Calculated properties

Calculations on a sheet of ZrPtS2Se2 (+0.75% uniaxial strain in its plane, at right angles to a shortest lattice vector) with HSE06@PBE (remark: doubtful) yield an ionisation energy of 5.84 eV.
With PET-MAD-S 1.6 (machine-learned potential), we obtain for B-Ta2O5 (+2.25% biaxial strain in the (010) plane, other dimensions held) an E_strain of 12.00 meV per atom and a half-trace of the in-plane stress tensor (compression negative) of 6.952 GPa.
With HSEsol, we obtain for rhombohedral NaNbO3 (R3c) (+2.4% biaxial strain in the (0001) plane) a calculated minimum direct band gap of 3.943 eV. Experimentally, unstrained NaNbO3 (Pbcm) has a smallest direct gap of 4.45 eV (295 K, spectroscopic ellipsometry).
Calculations on rhombohedral BaTiO3 with GW (G₀W₀@LDA) yield a calculated E_g of 4.34 eV. Measurements on BaTiO3 (tetragonal, P4mm) find a band gap of 3.2 eV.
Calculations on SnSi3C4 (Amm2) (-1.6% uniaxial strain along [100]) with r2SCAN yield a CBM effective mass of 0.29 m_0.
Calculations on InGa3N4 (P-4m2) (+1.2% biaxial strain in the (001) plane) with PBEsol yield a lowest optical phonon frequency at Γ (imaginary shown as negative) of 108.5 1/cm.
With PBEsol, we obtain for CuMnV2S7 (C2) a D(E) averaged from about 0.4 eV below to about 0.4 eV above E_F of 0.546 states/eV per atom, a spin polarisation near the Fermi level of 10.19 % and a maximum atom-resolved spin moment of 3.112 Bohr magnetons.
With PBE+D2, we obtain for AlB2N3 (Cmcm) a calculated E_g of 2.58 eV.
With r2SCAN, we obtain for Cs4CdNi3F12 (R-3m) (+3.6% biaxial strain in the (0001) plane) a calculated E_g of 2.83 eV.
Calculations on CuSbSe2 (R-3m) with PBEsol+SOC yield an E_f of -0.12 eV/atom. In experiments on CuSbSe2 (Pnma), the formation enthalpy is -98.4 kJ/mol (at 298 K, by electromotive force measurements).
With PBEsol, we obtain for Mg2HfZrSi2 (P-3m1) a volume of 17.7 Å3/atom.
With PBE+D3, we obtain for BiInGa2O6 (R-3) (R-3 order with 0% unlike pairs) (remark: doubtful: it relaxed to a cell whose proportions differ from the given one's by over 8%) an E_f of -1.57 eV/atom.
Calculations on ZrNbSi2 (Pmc21) with PET-OMat-S (machine-learned potential) yield a compression modulus of 159 GPa.
Calculations on Mo4SSe7 (P3m1) (-1.5% biaxial strain in the (0001) plane, other dimensions held) with GFN1-xTB (tight binding) (remark: doubtful: it relaxed to a cell whose proportions differ from the given one's by over 8%) yield a CBM effective mass of 0.94 m_0.
Calculations on Fe2CoPdB2 (Pma2) with PBEsol yield a D(E) averaged from about 0.4 eV below to about 0.4 eV above E_F of 0.794 states/eV per atom, a spin polarisation near the Fermi level of -33.88 % and a maximum atom-resolved spin moment of 2.220 Bohr magnetons.
Calculations on InGaAlN3 (Cmc21) (at 2.5 GPa) with MACE-MPA-0 (machine-learned potential) yield a volume of 12.4 Å3/atom.